AlSi2C2N [Cmc2_1]
functional: r2SCAN
shear modulus: 173 GPa
Young's modulus: 411 GPa

Mn2SiC [P6_3/mmc]
functional: r2SCAN
shear modulus: 109 GPa
Young's modulus: 274 GPa

Ba3Mn4Zn4As4Te5 [P-4m2]
functional: r2SCAN
shear modulus: 25 GPa
Young's modulus: 63 GPa

sodium chromium technetium oxide Na2CrTcO6 [P2_1/c]
functional: r²SCAN+U
shear modulus: 96 GPa
Young's modulus: 234 GPa

Ir2MnSn [Cmmm]
functional: r2SCAN
shear modulus: 92 GPa
Young's modulus: 240 GPa

hafnium iron phosphide HfFeP [Pnma]
functional: PBEsol
shear modulus: 137 GPa
Young's modulus: 343 GPa

potassium mercury arsenide KHgAs [P6_3/mmc]
functional: r²SCAN+rVV10
shear modulus: 20 GPa
Young's modulus: 49 GPa

spinel Y2MgS4 [Fd-3m]
functional: r2SCAN
shear modulus: 27 GPa
Young's modulus: 71 GPa

CrB2 [P63/mmc]
functional: r2SCAN
shear modulus: 251 GPa
Young's modulus: 583 GPa
experiment: CrB2 (P6/mmm): shear modulus = 175 GPa (single crystal, 300 K, rectangular parallelepiped resonance), Young's modulus = 540 GPa

InCmO3 [R3c]
functional: r2SCAN
shear modulus: 54 GPa
Young's modulus: 143 GPa

TiV [Pm-3m]
functional: PBEsol
shear modulus: 35 GPa
Young's modulus: 95 GPa

yttrium cobalt boride YCo3B2 [P6/mmm]
functional: r2SCAN
shear modulus: 139 GPa
Young's modulus: 341 GPa

FeOs [P4/nmm]
functional: r2SCAN
shear modulus: 130 GPa
Young's modulus: 329 GPa

Tb2Er2Fe2NiCuC4 [P-4m2]
functional: r2SCAN
shear modulus: 63 GPa
Young's modulus: 162 GPa

K4Si2(OH)F11 [P2_12_12_1]
functional: r2SCAN
shear modulus: 10 GPa
Young's modulus: 27 GPa

Pt-Cd compound PtCd [P4/mmm]
functional: r2SCAN
shear modulus: 53.8 GPa
Young's modulus: 145 GPa

manganese aluminum fluoride MnAlF7 [C2]
functional: r²SCAN+U
shear modulus: 45 GPa
Young's modulus: 106 GPa

BC3N [R-3m]
functional: r2SCAN
shear modulus: 107 GPa
Young's modulus: 256 GPa

C3S2 [Cmce]
functional: r²SCAN+rVV10
shear modulus: 4 GPa
Young's modulus: 10 GPa

BaSiF6 [R-3m]
functional: r2SCAN
shear modulus: 29 GPa
Young's modulus: 75 GPa

Ca-Ni compound CaNi5 [P6/mmm]
functional: r2SCAN
shear modulus: 71 GPa
Young's modulus: 183 GPa

TiTcO4 [C2/m]
functional: r²SCAN+U
shear modulus: 93 GPa
Young's modulus: 244 GPa

Cd2TeSe [R3m]
functional: r²SCAN+rVV10
shear modulus: 14 GPa
Young's modulus: 38 GPa

rhodium phosphide Rh2P [Fm-3m]
functional: r2SCAN
shear modulus: 93 GPa
Young's modulus: 247 GPa